Calculated properties

- tetragonal Ti₂Ge (I4/mmm, #139): DFT-PBEsol mean atomic volume 16 Å3/atom
- monoclinic PbGe₂Te₃ (Cm, #8): DFT-r2SCAN mean atomic volume 31 Å3/atom
- chalcopyrite magnesium germanium diarsenide, at 3 GPa: DFT-HSE06 mean atomic volume 24 Å3/atom
- monoclinic Eu₄STe₃ (C2/m, #12): DFT-PBEsol mean atomic volume 30 Å3/atom
- tetragonal Mg₂Cd₃Te₅ (I4̄m2, #119), +2.4% uniaxial strain along [100]: PET-OMat-S (machine-learned potential) mean atomic volume 36 Å3/atom
- tetragonal TiAlC₂ (P4/mmm, #123): SevenNet-0 (machine-learned potential) mean atomic volume 10 Å3/atom
- rhombohedral La₂SbAs (R3̄m, #166): PET-OMAD-S (machine-learned potential) mean atomic volume 31 Å3/atom
- MgSc2ZrO6 (R3): DFT-PBEsol mean atomic volume 12 Å3/atom
- tetragonal Ti₄SnGeAs₂Te₄ (I4̄2m, #121), at 6 GPa: r2SCAN+D3(BJ) mean atomic volume 19 Å3/atom
- cubic CdSc₂O₄ (Fd3̄m, #227): DFT-r2SCAN mean atomic volume 13 Å3/atom
- WMoCoAl (F-43m): DFT (LDA) mean atomic volume 13 Å3/atom
- Y2HfP3 (I4/mmm): MACE-MPA-0 (machine-learned potential) mean atomic volume 21 Å3/atom
- orthorhombic LiCuS (Cmcm, #63): PET-OMat-S+D3(BJ) (machine-learned potential) mean atomic volume 14 Å3/atom
- rhombohedral copper chromium diselenide (R3m, #160), at 10 GPa: DFT-PBEsol mean atomic volume 17 Å3/atom; vs measured: CuCrSe2 (R3m) at ambient pressure: volume 18.89 Å³/atom (diffraction)
- Co2RuSn (Fm-3m): PET-OMat-S (machine-learned potential) mean atomic volume 14 Å3/atom
- rhombohedral RbTlO (R3m, #160): HSE12s+SOC mean atomic volume 24 Å3/atom
- orthorhombic NbPt₂ (Immm, #71): optB86b-vdW mean atomic volume 16 Å3/atom; vs measured: volume 15.60 Å³/atom (diffraction)
- antifluorite dimagnesium silicide: PET-MAD-S 1.6 (machine-learned potential) mean atomic volume 21 Å3/atom; vs measured: volume 21.34 Å³/atom (diffraction)
- tetragonal HfMnAu₄ (P4/mmm, #123), at 16 GPa: DFT-HSE06 mean atomic volume 16 Å3/atom
- monoclinic Y₃Zr₃Sb₅As (Cm, #8): PET-MAD-S 1.6 (machine-learned potential) mean atomic volume 26 Å3/atom
- tetragonal MgB₂C₂ (I4/mcm, #140): DFT-PBEsol mean atomic volume 9 Å3/atom
- VPd7 (I4/mmm), +2% uniaxial strain along [110]: DFT-PBEsol mean atomic volume 14 Å3/atom
- tetragonal GaBP₂ (P4̄m2, #115), at 8 GPa: DFT (LDA) mean atomic volume 15 Å3/atom
- trigonal Fe₇Al₂ (P3̄m1, #164), +3.6% biaxial strain in the (0001) plane: MACE-MPA-0 (machine-learned potential) mean atomic volume 13 Å3/atom
- tetragonal Rb₄SSe (P4/mmm, #123), +1% biaxial strain in the (001) plane: WC mean atomic volume 40 Å3/atom
- NbWAl (Imma): DFT-r2SCAN mean atomic volume 17 Å3/atom
- tetragonal ScPt₂Zn (I4/mmm, #139), -0.75% uniaxial strain along [100]: DFT-PBEsol mean atomic volume 15 Å3/atom
- orthorhombic Cs₂TlCl₃ (Immm, #71), +0.75% biaxial strain in the (001) plane: DFT-r2SCAN mean atomic volume 40 Å3/atom
- orthorhombic Ag₄Al₃ (Immm, #71), +1% biaxial strain in the (001) plane: BEEF-vdW mean atomic volume 17 Å3/atom
- orthorhombic InSbS₃ (Cmc2₁, #36), +2.4% uniaxial strain along [010]: rVV10 mean atomic volume 25 Å3/atom
- rhombohedral Al₅N₂As₂Sb (R3m, #160): DFT-PBEsol mean atomic volume 18 Å3/atom
- rhombohedral Sb₄Se₃ (R3̄m, #166), +1% uniaxial strain along [1-100]: MACE-MPA-0+D3(BJ) (machine-learned potential) mean atomic volume 27 Å3/atom